Simulation summary

Measurements on Na3SbSe4 (I-43m) at ambient pressure find a = 7.48 Å (powder XRD).
Task: estimate the PBEsol result for cubic sodium tetraselenoantimonate (at 4.5 GPa).
Answer: lattice constant a 7.062 Å, density 4.777 g/cm³, mean distance to the nearest neighbour 2.652 Å, shortest distance from Na to its first shell of neighbours 2.918 Å, longest distance from Na to its first shell of neighbours 2.918 Å and change in volume -13.02 %

Task: estimate the PBEsol result for InScAl₂N₄ [P3m1] (on the lattice of InGaAl2N4).
Answer: mean distance to the nearest neighbour 1.932 Å and mean distance from the Sc site to its 4 nearest neighbours 2.011 Å